Simulation summary

At the LDA level, hexagonal NiCo4Ge (P-6m2, no. 187) shows a DOS within ~0.2 eV of EF of 1.454 states/eV per atom, a DOS spin polarization near EF of -66.10 % and a maximum local spin moment of 1.383 μ_B.
According to LDA+SOC, B2 CdAu (biaxial ε∥ = +2.4%, (001) plane) has a DOS within ~0.2 eV of EF of 0.251 states/eV per atom and an average electron speed at the Fermi level of 14.56 10⁵ m/s.
According to TPSS, cubic ZrSe (Fm-3m, no. 225) (at the lattice parameters of TbSe) has a DOS within ~0.2 eV of EF of 1.036 states/eV per atom and an average electron speed at the Fermi level of 5.412 10⁵ m/s.
According to PBE+D3(BJ), trigonal Sn2VS6 (P-3m1, no. 164) (-3% strain along the [11-20] axis, no transverse cell relaxation) has a DOS within ~0.2 eV of EF of 0.230 states/eV per atom, a DOS spin polarization near EF of 86.93 %, a maximum local spin moment of 1.130 μ_B, an E_strained − E_unstrained of 8.077 meV/atom and a longitudinal stress in uniaxial tension (+) or compression (−) of -4.337 GPa.
According to LDA, a two-dimensional structure of VMoSe4 has a DOS within ~0.2 eV of EF of 0.648 states/eV per atom.
According to PBEsol, fluorite-type CuAl2 (Fm-3m, no. 225) has a DOS within ~0.2 eV of EF of 0.279 states/eV per atom and an average electron speed at the Fermi level of 11.39 10⁵ m/s.
According to TPSS, hexagonal Mg2AsTe2 (P63/mmc, no. 194) (at a pressure of 3 GPa) has a DOS within ~0.2 eV of EF of 0.692 states/eV per atom.
According to WC, Ni3Fe (R-3m) (at 6 GPa) has a DOS within ~0.2 eV of EF of 1.147 states/eV per atom, an average electron speed at the Fermi level of 2.809 10⁵ m/s, a DOS spin polarization near EF of -65.51 % and a maximum local spin moment of 2.421 μ_B. When Ni3Fe (Pm-3m) at ambient pressure is measured, the ordered moment is 2.97 μB (for Fe, neutron diffraction).
At the vdW-DF-cx level, rock-salt yttrium monoselenide (Fm-3m, no. 225) (at a pressure of 4 GPa) shows a DOS within ~0.2 eV of EF of 0.464 states/eV per atom and an average electron speed at the Fermi level of 9.013 10⁵ m/s.
According to WC, monoclinic Nb3Hf5 (Pm, no. 6) (at a pressure of 20 GPa) has a DOS within ~0.2 eV of EF of 1.022 states/eV per atom.
At the LDA level, tetragonal Pd2YSi2 (I4/mmm, no. 139) (at the lattice parameters of YNi2Si2) shows a DOS within ~0.2 eV of EF of 0.433 states/eV per atom.
At the r²SCAN level, tetragonal Cu2SSe (P4mm, no. 99) (at the lattice parameters of Fe2SSe) shows a DOS within ~0.2 eV of EF of 0.685 states/eV per atom and an average electron speed at the Fermi level of 4.258 10⁵ m/s.
At the PBE level, PtCuGe2 (Pnnm) shows a DOS within ~0.2 eV of EF of 0.343 states/eV per atom.
According to r2SCAN+SOC, orthorhombic Ta2CSi (Pmmn, no. 59) (at a pressure of 3 GPa) has a DOS within ~0.2 eV of EF of 0.449 states/eV per atom.
At the PBE level, monoclinic TiNbTaSi6 (P2, no. 3) shows a DOS within ~0.2 eV of EF of 0.250 states/eV per atom.
At the revTPSS level, orthorhombic Al2CoLa (Cmmm, no. 65) shows a DOS within ~0.2 eV of EF of 0.959 states/eV per atom.
At the WC+SOC level, tetragonal Ru2LaGe2 (I4/mmm, no. 139) shows a DOS within ~0.2 eV of EF of 0.484 states/eV per atom.
At the r2SCAN+rVV10 level, hexagonal CuRb4AsBr3 (P-6m2, no. 187) shows a DOS within ~0.2 eV of EF of 0.242 states/eV per atom.
According to r²SCAN, tetragonal SnNbSr2O6 (P4/mmm, no. 123) has a DOS within ~0.2 eV of EF of 0.354 states/eV per atom.
According to PBE, cubic Cr3HfN4 (Pm-3m, no. 221) (remark: not the ground state) has a DOS within ~0.2 eV of EF of 0.366 states/eV per atom, a DOS spin polarization near EF of 34.98 % and a maximum local spin moment of 2.528 μ_B.
According to rev-vdW-DF2, hexagonal TaZrSe2Te2 (P-6m2, no. 187) has a DOS within ~0.2 eV of EF of 0.827 states/eV per atom.
At the PBEsol level, LaCu4Ni (Cmmm) (-3% biaxial strain in the (001) plane) shows a DOS within ~0.2 eV of EF of 0.536 states/eV per atom, an E_strained − E_unstrained of 19.00 meV/atom and an average in-plane normal stress (+ tensile, − compressive) of -7.123 GPa.
According to r²SCAN, monoclinic Ti4CN3 (C2/m, no. 12) (biaxial ε∥ = +1.2%, (001) plane) has a DOS within ~0.2 eV of EF of 0.358 states/eV per atom.
According to PW91, body-centered cubic molybdenum has a DOS within ~0.2 eV of EF of 0.621 states/eV per atom and an average electron speed at the Fermi level of 8.079 10⁵ m/s.